Simulation summary

Crystal & Symmetry & Case & Functional & Remark & Result & measured \\
\hline
YNiC2 & Amm2 & biaxially strained by -3% in the (001) plane & LAK & - & mean atomic volume 12.0 Å3/atom & - \\
NaYPd10 & P6/mmm & -1.6% strain applied along the [0001] axis & GGA-PBEsol & - & a 5.240 angstrom; unit cell dimension c 8.644 angstrom; calculated density 9.502 g/cm³; avg. NN distance rNN 2.693 angstrom; shortest Na–neighbor distance in the first coordination shell 3.025 angstrom; maximum distance from Na to its first-shell neighbors 3.025 angstrom & - \\
ordered Ge2.5Si0.5N4 & I-4 & biaxially strained by -4.5% in the (100) plane & HSE06@PBE & - & computed electronic band gap 3.83 eV & - \\
TaWSe4 & C2/m & +3% uniaxial strain along [001] & PBE+D3(BJ) & doubtful & electronic DOS in a window of about ±0.4 eV centered on the Fermi energy 0.451 states/eV per atom & - \\
B2 NiAl & Pm-3m & - & LDA & - & mean atomic volume 11.2 Å3/atom & volume = 11.96 Å³/atom (diffraction) \\
ordered ZrPtS2Te1.5Se0.5 & - & ultrathin sheet & HSE03 & doubtful: this k-mesh is coarse for a metal & work function φ 4.46 eV & - \\
Al3PAs2 & P3m1 & - & PET-OMAD-S (machine-learned potential) & - & C44 33.15 GPa; isotropic Poisson ratio (VRH) 0.277; empirically predicted hardness HV 5.708 GPa; longitudinal acoustic velocity (polycrystalline average) 6.107 km s⁻¹; shear sound speed (polycrystalline) 3.392 km s⁻¹; θD^el 401.1 K & - \\
Mg6HgTe7 & R3m & - & PET-OMAD-S (machine-learned potential) & - & C44 8.05 GPa; isotropic Poisson ratio (VRH) 0.394; longitudinal acoustic velocity (polycrystalline average) 3.455 km s⁻¹; shear sound speed (polycrystalline) 1.446 km s⁻¹; θD^el 151.1 K & - \\
H2CdSiO4 & Pm & - & GGA-PBEsol & - & a 4.515 angstrom; unit cell dimension b 2.888 angstrom; unit cell dimension c 5.040 angstrom; calculated density 5.222 g/cm³; avg. NN distance rNN 1.386 angstrom; conventional unit cell angle β 92.39 degrees & - \\
Ba3SnTi2O9 & P4/mmm & +1% biaxial strain in (100), no Poisson relaxation & GGA-PBE & - & avg. NN distance rNN 2.191 angstrom; shortest Sn–neighbor distance in the first coordination shell 2.039 angstrom; maximum distance from Sn to its first-shell neighbors 2.160 angstrom & - \\
ordered ZrS0.5Se1.5 & - & ultrathin sheet & HSE06 & - & computed electronic band gap 1.06 eV & - \\
Na2CaCo2F8 & R-3m & - & r²SCAN & - & magnetic moment per atom 0.46 μ_B/atom & - \\
Bi2SbTe3 & P3m1 & - & PBE+D3(BJ) & - & mean atomic volume 32.8 Å3/atom & - \\
Fe3S4 & Fd-3m & - & GGA-PBEsol & - & calculated density 4.946 g/cm³; avg. NN distance rNN 2.136 angstrom; a 9.262 angstrom; ⟨dNN⟩ (S site, 4-fold coordination) 2.225 angstrom & Fe3S4 (greigite, Fd-3m): density = 4.079 g/cm³ (X-ray) \\
Cd3F2Br4 & I4/mmm & +0.8% biaxial strain in the (001) plane & GGA-PBEsol & - & mean atomic volume 30.0 Å3/atom & - \\
Pd3Fe & Pm-3m & on the lattice of Co3Fe & SevenNet-0 (machine-learned potential) & - & G_VRH 150.8 GPa; VRH Young's modulus 391.8 GPa; C11 486.1 GPa; C12 244.7 GPa; C44 175.0 GPa; isotropic Poisson ratio (VRH) 0.299 & - \\
In2CdF4 & I4/mmm & - & GGA-PBEsol & - & formation enthalpy -1.76 eV per atom & - \\
Cu2TiSnO6 & R3 & - & GGA-PBEsol & - & mean atomic volume 10.7 Å3/atom & - \\
matlockite-type BaFCl & P4/nmm & at 1.5 GPa & GGA-PBE & - & harmonic average of the effective mass of holes over crystal directions 1.582 m_0 & - \\
normal spinel Mg2SnO4 & Fd-3m & - & GGA-PBEsol & - & static relative permittivity 9.7 & Mg2SnO4 (alloy, Fd-3m): static permittivity = 7.6 (microwave cavity) \\
La2Sb & I4/mmm & - & r²SCAN & - & electronic DOS in a window of about ±0.2 eV centered on the Fermi energy 1.194 states/eV per atom & - \\
FeTi2S2Se2 & C2/m & at 5 GPa & GFN1-xTB (tight binding) & doubtful: it relaxed to a cell whose proportions differ from the given one's by over 8% & mean atomic volume 15.2 Å3/atom & - \\
ordered Hf0.5Zr0.5O2 & P-4m2 & - & rev-vdW-DF2 & - & formation enthalpy -3.71 eV per atom & - \\
WReSeTe3 & Pm & - & PBE+D3(BJ) & - & ⟨dNN⟩ (Re site, 8-fold coordination) 2.734 angstrom & - \\
TaNb2Ru3 & P4/mmm & biaxially strained by -3.6% in the (100) plane & SevenNet-0 (machine-learned potential) & - & ΔE vs. the undeformed cell 1.994 meV per atom; mean in-plane stress σ∥ (positive = tensile) -0.611 GPa & - \\
t-HfO2 & - & at a pressure of 2 GPa & MACE-MPA-0+D3(BJ) (machine-learned potential) & - & mean atomic volume 10.9 Å3/atom & HfO2 (P21/c) at ambient pressure: volume = 11.53 Å³/atom (diffraction) \\
MnFe3Pt2Co2 & Pmmm & - & PET-OMat-S (machine-learned potential) & - & formation enthalpy -0.09 eV per atom & - \\
Sr2ZrTaO6 & P4/mmm & using the Ba2ZrTaO6 cell parameters & r2SCAN+rVV10 & - & electronic DOS in a window of about ±0.2 eV centered on the Fermi energy 0.204 states/eV per atom & - \\
CuPt-ordered GaP0.5As0.5 & - & +0.5% strain applied along the [11-20] axis & GFN1-xTB (tight binding) & - & mean atomic volume 23.2 Å3/atom & - \\
rock-salt AgCl & - & - & PBE+D3 & - & G_VRH 8.64 GPa; VRH Young's modulus 24.47 GPa; C11 67.40 GPa; C12 39.72 GPa; C44 6.24 GPa & shear modulus = 7.1 GPa, Young's modulus = 20 GPa, C11 = 60.1 GPa (NaCl type, single crystal, 298 K), C12 = 36.2 GPa (single crystal, 293 K, ultrasonic), C44 = 6.892 GPa (single crystal, 20 K, ultrasonic) \\
ordered Cd0.5Zn0.5Se & P3m1 & - & PW91 & - & lowest zone-centre optic mode frequency (negative when imaginary) 35.42 cm-1 & - \\
NaLaHfNbO6 & F-43m & - & LAK & doubtful: it includes the strain energy of another functional's geometry & formation enthalpy -3.26 eV per atom & - \\